KMgAlH6 (space group I4/mmm) by DFT (r2SCAN) → E_f -0.21 eV/atom
BaCr2P2 (space group I4/mmm) by r²SCAN+rVV10 → density 4.98 g/cm^3, decomposition energy ΔEd (compound minus competing phases) -87 meV atom⁻¹, cohesive energy 4.21 eV/atom, electronic DOS g(EF) 0.50 per eV per atom
ZrBiSb (space group Pnma) by DFT (r2SCAN) → total magnetic moment per atom 0.00 Bohr magnetons per atom
LiZnNiF6 (space group Pc) by r²SCAN+U (remark: the magnetic order is undecided) → maximum local magnetic moment 0.96 μ_B, μ0M 0.00 T, energy of the lowest non-ferromagnetic order relative to the ferromagnetic state 0.0 meV per magnetic atom
ReCoOsIr7 (space group P4/nmm) by DFT (r2SCAN) → total magnetic moment per atom 0.26 Bohr magnetons per atom
Gd2MgGe2 (space group P4/mbm) by DFT-PBE → total magnetic moment per atom 0.00 Bohr magnetons per atom
lithium iron orthosilicate (Li2FeSiO4) (space group I-42m) by r²SCAN+U → V/N 10.3 Å³/atom [experiment: Li2FeSiO4 (Pmn21): volume 10.44 Å³/atom (diffraction)]
CsIr2SbAs (space group P4/nmm) by DFT (r2SCAN) → E_f -0.47 eV/atom
Au2SiS4 (space group C2/m), start: r²SCAN by GW (G₀W₀@r²SCAN) → computed bandgap energy 1.73 eV
NaBaAs (space group P4/nmm) by DFT (r2SCAN) → computed smallest direct gap 0.89 eV
NdSmO3 (space group Ibca) by hybrid DFT (HSE06) (remark: 4f levels left out) → computed bandgap energy 5.13 eV
Li2Mn3N3 (space group Pmmn) by DFT (r2SCAN) → V/N 11.5 Å³/atom
Na2PuF6 (space group P3) by DFT (r2SCAN) → V/N 12.4 Å³/atom
HfNbTc2 (space group Fm-3m) by DFT (r2SCAN) → total magnetic moment per atom 0.00 Bohr magnetons per atom
IrGe (space group Pnma) by DFT-PBE → shear modulus μ 59 GPa, modulus of elasticity in tension 158 GPa
NbMn2Co4Al (space group P4/mmm) by DFT (r2SCAN) → E_f -0.30 eV/atom